Computed values

Calculations on Ni3W (No. 221) with TM yield an electronic DOS in a window of about ±0.4 eV centered on the Fermi energy of 1.320 states/eV per atom, a spin polarization near the Fermi level of 31.74 % and a maximum local spin moment of 0.673 Bohr magnetons.

Calculations on H incorporated on the O sublattice (site 1 of 2) in 9R-BaRuO3 (1 out of 18) with DFT (PBEsol) yield a unit-cell parameter a of 5.693 Å, a c-axis length of 21.39 Å, an average of the 2 shortest interatomic distances from the doping site of 1.829 Å and a ΔV_atom/V_atom of -0.929 %.

Calculations on the (10-10) face of TaCrN (No. 157) (4.4 Å thin film) with DFT (r2SCAN) yield a surface formation energy of 2.29 J/m2.

Calculations on P incorporated on the Te sublattice (site 2 of 2) in ordered CdSe0.2Te0.8 (No. 119) (1 out of 12) with DFT (PBEsol) (remark: doubtful: it relaxed to a cell whose proportions differ from the given one's by over 8%) yield a theoretical largest eigenvalue gap in the neighborhood of the Fermi level of 0.548 eV and a theoretical HOMO-LUMO gap of 0.000 eV. Experimentally, undoped CdSe0.2Te0.8 (alloy, F-43m) has a band gap of 1.43 eV (photoluminescence).

Calculations on MgSc5N6 (C2/m) with DFT (PBEsol) (remark: without LO-TO splitting) yield a maximum zone-center phonon frequency (no LO-TO splitting) of 621 cm^-1.

With BEEF-vdW, we obtain for MoWCoNi4Cu (No. 107) a theoretical band gap of 0.00 eV.

With HSE06+D3, we obtain for a two-dimensional (2D) nanosheet of ZrPtSSe3 (No. 6) (3-layer stack) a theoretical direct band gap of 1.002 eV and a directionally averaged hole effective mass (harmonic mean) of 0.484 mₑ.

With r2SCAN+SOC, we obtain for the (001) face of Ta5Nb2 (No. 139) (11.5 Å thin film) an electron work function of 3.64 eV.